Calculated properties

HSE06@PBE gives orthorhombic HfGeO4 (hafnium germanate) [Cmmm] a calculated widest gap near the Fermi level of 3.188 eV and a calculated gap between filled and empty levels of 3.188 eV. DFT (r2SCAN) predicts that Ge substituting for Al in KAlTe2 [I4/mcm] (under -2% of biaxial strain in the (001) plane, 1 in 8) has a calculated widest gap near the Fermi level of 1.027 eV and a calculated gap between filled and empty levels of 0.000 eV. LAK gives a neutral vacancy on the oxygen sublattice (next to 1 Al, 1 As and 1 Li) in monoclinic Al1 As2 Li1 O7 [C2] (33-atom host supercell) a calculated widest gap near the Fermi level of 3.250 eV and a calculated gap between filled and empty levels of 3.250 eV. DFT (PBE) gives a neutral oxygen interstitial defect in monoclinic Al1 B5 N6 [Cm] (36-atom host supercell) a calculated widest gap near the Fermi level of 1.737 eV and a calculated gap between filled and empty levels of 1.737 eV. DFT (r2SCAN) predicts that a substitutional phosphorus impurity at the sulfur site (3-fold site) in a sheet of ordered Bi2S1.5Te1.5 (sublattice concentration 1/6) has a calculated widest gap near the Fermi level of 0.948 eV and a calculated gap between filled and empty levels of 0.000 eV. DFT (PBEsol) gives a substitutional sulfur impurity at the nitrogen site (site 1 of 2) in beta-trisilicon tetranitride [P63/m] (sublattice concentration 1/16) a calculated widest gap near the Fermi level of 3.084 eV and a calculated gap between filled and empty levels of 0.000 eV. When undoped Si3N4 (amorphous) is measured, the band gap is 5.0 eV (stoichiometric). DFT (PBE) predicts that a neutral Cu interstitial in CuP2 [P21/c] (24-atom cell) has a calculated widest gap near the Fermi level of 0.435 eV and a calculated gap between filled and empty levels of 0.000 eV. When undoped CuP2 (P21/c) is measured, the band gap is 1.51 eV (optical absorption edge at room temperature). HSEsol gives a neutral vacancy on the cadmium sublattice (4-fold site) in trigonal Cd2 I1 P1 [P3m1] (36-atom host supercell) a calculated widest gap near the Fermi level of 0.645 eV, a calculated gap between filled and empty levels of 0.000 eV, a net spin moment of the cell of 2 μB and a largest spin moment on one atom of 0.229 μB. DFT (PBEsol) gives a substitutional silicon impurity at the gallium site (site 3 of 3) in trigonal ordered In0.25Ga0.75N [P3m1] (sublattice concentration 1/12) a calculated widest gap near the Fermi level of 0.334 eV and a calculated gap between filled and empty levels of 0.000 eV. Experimentally, In0.25Ga0.75N (alloy, wurtzite, P63mc) has a band gap of 2.71 eV (film, spectroscopic ellipsometry). TPSS gives a substitutional vanadium impurity at the titanium site in monoclinic Lu1 O7 Sc1 Ti2 [C2] (V doping level: 25%) a calculated widest gap near the Fermi level of 2.396 eV and a calculated gap between filled and empty levels of 0.516 eV. DFT-LDA predicts that sinoite (disilicon dinitride oxide) has a calculated widest gap near the Fermi level of 5.686 eV and a calculated gap between filled and empty levels of 5.686 eV. hybrid DFT (HSE06) predicts that W2Mo2S5Se3 [Cm] has a calculated widest gap near the Fermi level of 1.399 eV and a calculated gap between filled and empty levels of 1.399 eV.